compound, symmetry, system, method, remark, result, observed
rhombohedral InGa(BO3)2, "R-3, no. 148", -, evGW0, -, calculated band gap 6.60 eV, -
orthorhombic BiGaO2(CO3), "Pnma, no. 62", -, r2SCAN+rVV10, -, calculated minimum vertical gap between the valence and conduction bands 4.23 eV, -
rhombohedral barium arsenate, "R-3m, no. 166", -, HSE06 hybrid DFT, -, calculated minimum vertical gap between the valence and conduction bands 6.54 eV; density ρ 5.55 g/cm3; energy relative to competing phases -152 meV/atom, density = 5.6 g/cm³ (trigonal)
hexagonal intermetallic MnFe6, "P-6m2, no. 187", (21-31) slab, r2SCAN meta-GGA, -, E_surf 2.06 J m⁻², -
Na2Be2Ni7ScAl12O36, Pm, -, r2SCAN meta-GGA, the magnetic order is undecided, net magnetization 0.05 μ_B/atom, -
monoclinic MgW3O8 (magnesium tungsten oxide), "C2/m, no. 12", -, r2SCAN+U, -, calculated band gap 0.14 eV, -
monoclinic CaGeTe2, "Pm, no. 6", -, r2SCAN+rVV10, -, bulk modulus B0 35 GPa, -
cubic Mn2NF3, "F-43m, no. 216", -, r2SCAN+U+rVV10, -, bulk modulus B0 62 GPa, -
Fe2Ga2Ge3, P-4m2, -, r2SCAN meta-GGA, -, net magnetization 0.61 μ_B/atom, -
Tl3FeI5, P21/m, -, r2SCAN+U+rVV10, -, energy relative to competing phases 45 meV/atom, -
Fe6CSb2, P-3m1, -, r2SCAN meta-GGA, -, density ρ 8.30 g/cm3; energy relative to competing phases 198 meV/atom; cohesive energy 4.32 eV/atom; DOS at EF 0.57 per eV per atom, -
ZrNiAg2, P-1, -, r2SCAN meta-GGA, -, net magnetization 0.00 μ_B/atom, -
monoclinic VSe5 (vanadium selenide), "C2, no. 5", -, HSE06 hybrid DFT, -, calculated band gap 1.56 eV, -
triclinic Ag4Cu5O10 (silver copper oxide), "P-1, no. 2", -, SCAN, -, formation energy from the elements -0.50 eV/atom, -
MgAl2Se4, Pm, (010) surface, r2SCAN meta-GGA, -, E_surf 0.55 J m⁻², -
triclinic KZn2Po2, "P-1, no. 2", -, r2SCAN meta-GGA, -, net magnetization 0.00 μ_B/atom, -
orthorhombic SiB2O5, "Pbam, no. 55", -, derived from r2SCAN and from diffusion Monte Carlo on cohesion (with LDA's fixed nodes), -, DMC cohesive energy density 0.854 eV/Å³, -
TaReB4, P-6m2, (10-10) surface, r2SCAN meta-GGA, -, E_surf 2.89 J m⁻², -
orthorhombic Ga2GeO5, "Pnnm, no. 58", -, r2SCAN meta-GGA, -, formation energy from the elements -1.97 eV/atom, -
tetragonal Ca2PbTe3 (calcium lead telluride), "P4/nmm, no. 129", -, "a photovoltaic cell's simulation (drift-diffusion, with HSE06's gap and AMSET on r2SCAN's bands)", -, monochromatic cell efficiency η at 638 nm 20.1 %; PV cell fill factor under monochromatic laser light at 638 nm 74 %; short-circuit current per unit incident power under 638 nm laser illumination 514 mA/W; open-circuit voltage (VOC) at a laser wavelength of 638 nm 0.53 V, -
monoclinic Mn3FeB16 (manganese iron boride), "P2/m, no. 10", -, r2SCAN meta-GGA, -, bulk modulus B0 281 GPa, -
orthorhombic Mn3MoN4 (manganese molybdenum nitride), "Amm2, no. 38", -, r2SCAN meta-GGA, -, net magnetization 0.00 μ_B/atom, -
orthorhombic La2FeNiSi2 (lanthanum iron nickel silicide), "Pccm, no. 49", -, r2SCAN meta-GGA, -, site magnetic moment (max.) 2.09 Bohr magnetons; volume magnetization μ0M 0.00 T; absolute value of the spin polarization at EF 0.00 %; energy gain of the FM state over the most stable alternative spin configuration -121 meV per magnetic atom, -
MnSc2Se4, C2/m, -, r2SCAN+rVV10, -, site magnetic moment (max.) 4.35 Bohr magnetons; volume magnetization μ0M 0.00 T; energy gain of the FM state over the most stable alternative spin configuration -18.4 meV per magnetic atom, "MnSc2Se4 (Fd-3m): ordered moment = 3.57 μB (for Mn, 1.25 K, neutron powder diffraction), saturation moment per atom = 0.6786 μB (single crystal, in a saturating field, 0.5 K, pulsed-field magnetization to 23 T)"
tetragonal dinickel boride, "I4/mcm, no. 140", "(111) slab, nonmagnetic calculation", r2SCAN meta-GGA, -, E_surf 2.59 J m⁻², -
monoclinic VSCl, "C2/m, no. 12", -, r2SCAN+rVV10, -, site magnetic moment (max.) 1.72 Bohr magnetons; volume magnetization μ0M 0.39 T; energy gain of the FM state over the most stable alternative spin configuration 1 meV per magnetic atom, -
tetragonal ZrReO4 (zirconium rhenium oxide), "I41md, no. 109", -, r2SCAN meta-GGA, -, net magnetization 0.00 μ_B/atom, -
VCo3Be2, Cmcm, -, r2SCAN meta-GGA, -, net magnetization 0.01 μ_B/atom, -
fluorite-type PtGa2, Fm-3m, -, DFT (PBEsol), -, density ρ 10.71 g/cm3; energy relative to competing phases 8 meV/atom; DOS at EF 0.38 per eV per atom, -
VPt2Sb3, R-3c, -, r2SCAN+rVV10, -, net magnetization 0.00 μ_B/atom, -
cubic intermetallic TaZn2, "Fd-3m, no. 227", nonmagnetic calculation, r2SCAN meta-GGA, -, density ρ 11.87 g/cm3; cohesive energy 3.79 eV/atom; DOS at EF 0.376 per eV per atom, -
monoclinic TiSn3O5 (titanium tin oxide), "C2/m, no. 12", -, r2SCAN+rVV10, -, formation energy from the elements -1.98 eV/atom, -